Q: What does WC give for CdHgS2 in P-4m2 (-0.75% biaxial strain in the (001) plane)?
A: The calculated direct gap Eg,dir is 0.146 eV.

Task: estimate the HSE06@PBE result for La3YO6 in Pm (-1.5% biaxial strain in the (001) plane, other dimensions held).
Answer: calculated direct gap Eg,dir 5.736 eV

Q: What does LDA give for AlIn2Sc3N6 in C2/m, No. 12 ((001) in-plane biaxial strain of +3%)?
A: The calculated direct gap Eg,dir is 1.709 eV.

Q: What does HSEsol give for orthorhombic Ti2La2O7 in Cmc21, No. 36?
A: The calculated direct gap Eg,dir is 4.663 eV.
Measurements on Ti2La2O7 (monoclinic perovskite, P21) find a band gap of 3.8 eV.

Q: What does AM05 give for pyrite FeS2 (remark: doubtful: the gap is so narrow that the bands may be crossed or inverted)?
A: The calculated direct gap Eg,dir is 0.157 eV.

Task: estimate the r2SCANh result for GaInAs2 in P3m1, No. 156 ((0001) in-plane biaxial strain of -1.5%).
Answer: calculated direct gap Eg,dir 0.343 eV
As measured, Ga0.5In0.5As (alloy, F-43m) has a band gap of 0.72 eV (polycrystal, 300 K, direct, n = 5e16 to 2.5e18 cm-3, photoconductivity).

Task: estimate the HSE06 result for Ga2InSc2Lu2N7 in Imm2, No. 44.
Answer: calculated direct gap Eg,dir 2.259 eV

Task: estimate the PBE+D3(BJ) result for Si2GeO6 in C222, No. 21 ((001) in-plane biaxial strain of -2%).
Answer: calculated direct gap Eg,dir 4.803 eV

Q: What does PBEsol give for Cs3Cl2Br in P-6m2, No. 187?
A: The calculated direct gap Eg,dir is 4.277 eV.

Q: What does PBE0 give for monoclinic HfO2 in P21/c, No. 14 ((100) in-plane biaxial strain of -0.5%)?
A: The calculated direct gap Eg,dir is 6.351 eV.
As measured, unstrained HfO2 (monoclinic, P21/c) has a smallest direct gap of 5.61 eV (powder, 300 K, diffuse reflectance).

Q: What does HSE06@PBE give for SrCsCl3 in P1, No. 1 (+0.75% [100]/[010] shear strain)?
A: The calculated direct gap Eg,dir is 6.448 eV.

Q: What does LDA give for Pb2TeS in R-3m (+1.5% biaxial strain in the (0001) plane)?
A: The calculated direct gap Eg,dir is 0.573 eV.